Simulation summary

Experimentally, MgZn2O3 (alloy, P63mc) has a band gap of 3.99 eV (film, optical transmission). Calculations on rhombohedral MgZn2O3 in R3, rhombohedral (pressurized to 5 GPa) with HSE06@PBE yield a calculated E_g (direct) of 3.429 eV. With GW (G0W0@PBEsol), we obtain for orthorhombic ordered Sn0.5Si0.5O2 in Cmmm, orthorhombic (+2% (001) biaxial strain) a calculated E_g (direct) of 3.789 eV. Experimentally, SnS2 (CdI2 type, P-3m1) has a smallest direct gap of 2.88 eV (single crystal, forbidden direct transitions, optical absorption). Calculations on tetragonal SnS2 in I-42d, tetragonal with PBE+D3(BJ) yield a calculated E_g (direct) of 1.636 eV. Experiment gives unstrained SiC (3C, F-43m) a smallest direct gap of 6.0 eV (298 K). With HSE06@PBE, we obtain for wurtzite SiC ((0001)-plane biaxial strain: +2%, cell clamped out of plane) a calculated E_g (direct) of 4.804 eV. Calculations on monoclinic ordered AlP0.5As0.5 in Cm, monoclinic (pressurized to 1.5 GPa) with PBEsol yield a calculated E_g (direct) of 1.577 eV. Calculations on trigonal YAl2N3 in P-3m1, trigonal with HSE06 yield a calculated E_g (direct) of 2.595 eV. Calculations on monoclinic ordered Ge1.5Si1.5N4 in Cc, monoclinic (+1.5% (001) biaxial strain) with HSE06@PBE yield a calculated E_g (direct) of 4.266 eV. Calculations on monoclinic InSc3O6 in Cm, monoclinic (+3.6% (010) biaxial strain) with r2SCAN0 yield a calculated E_g (direct) of 5.958 eV. With HSE06@PBE, we obtain for SnGeO4 in Cmmm a calculated E_g (direct) of 2.368 eV. Calculations on monoclinic AsAl2BN4 in Pm, monoclinic (+0.75% (001) biaxial strain) with PBE yield a calculated E_g (direct) of 2.353 eV. Measurements on GeO2 (rutile, P42/mnm) find a band gap of 4.68 eV (10 K, optical absorption). With PBE, we obtain for alpha-cristobalite GeO2 a calculated E_g (direct) of 2.876 eV. Calculations on orthorhombic ordered Ba0.5Ca0.5TiO3 in Imm2, orthorhombic with HSE06 yield a calculated E_g (direct) of 3.797 eV.